First-principles data

* hexagonal barium bromide (space group No. 189), uniaxially strained by -1.5% along [1$\bar{1}$00]: PBEsol calculated direct gap E$_{g}$,dir 3.692 eV
* sodium nitrate (space group No. 167), lattice parameters set to AgNO$_{3}$ values: DD-RSH-CAM calculated direct gap E$_{g}$,dir 9.867 eV
* Ge$_{5}$Si (space group No. 156): PBEsol calculated direct gap E$_{g}$,dir 0.296 eV
* Na$_{8}$SF$_{6}$ (space group No. 148): HSE06 calculated direct gap E$_{g}$,dir 4.172 eV
* Pt$_{2}$IBr$_{3}$ (space group No. 1), under biaxial strain of -1% in the (001) plane: DD-RSH-CAM calculated direct gap E$_{g}$,dir 3.021 eV
* rhombohedral ordered CdS0.2Se0.2Te0.6 (space group R3m), -1.6% axial strain in the [0001] direction: HSE06 calculated direct gap E$_{g}$,dir 1.049 eV, strain energy 1.475 meV/atom, applied uniaxial stress (σ > 0 for tension) -0.914 GPa
* CaCdPH (space group No. 166), lattice parameters set to CaZnPH values: SOGGA11 calculated direct gap E$_{g}$,dir 1.760 eV
* Li$_{3}$AlGa$_{2}$O$_{6}$ (space group No. 162): GW (G0W0@r2SCAN) calculated direct gap E$_{g}$,dir 7.334 eV
* InAgSe$_{2}$ (space group No. 10): r2SCAN calculated direct gap E$_{g}$,dir 0.485 eV; vs experiment: InAgSe2 (I-42d): band gap = 1.2 eV (powder, optical band gap)
* Cs$_{2}$K$_{2}$Mg$_{4}$SbP$_{3}$ (space group No. 107), lattice parameters set to Cs$_{2}$K$_{2}$Mg$_{4}$SbAs$_{3}$ values: HSE06 calculated direct gap E$_{g}$,dir 1.786 eV
* Pb$_{4}$SSe$_{3}$ (space group No. 123): r2SCAN calculated direct gap E$_{g}$,dir 0.614 eV
* Mg$_{2}$Cd$_{4}$S$_{3}$Se$_{3}$ (space group No. 156), under biaxial strain of -1% in the (0001) plane: PBEsol calculated direct gap E$_{g}$,dir 1.002 eV
* MgSn2S3 (space group Immm): HSE06 calculated direct gap E$_{g}$,dir 1.070 eV
* Mg3BN3 (space group P63/mmc), -1.5% biaxial strain in the (0001) plane: r2SCANh calculated direct gap E$_{g}$,dir 2.695 eV, strain energy 4.167 meV/atom, mean in-plane stress σ$_{∥}$ (positive = tensile) -3.720 GPa
* Sr2HgMoO6 (space group I4/m): HSE12 calculated direct gap E$_{g}$,dir 3.324 eV
* Ca3GeO (space group Imma), +2.25% biaxial strain in the (001) plane: TASK calculated direct gap E$_{g}$,dir 0.858 eV; vs experiment: Ca3GeO (Imma): optical gap = 0.8 eV (from a Tauc plot for a direct gap, at room temperature, by diffuse reflectance, on a pressed powder)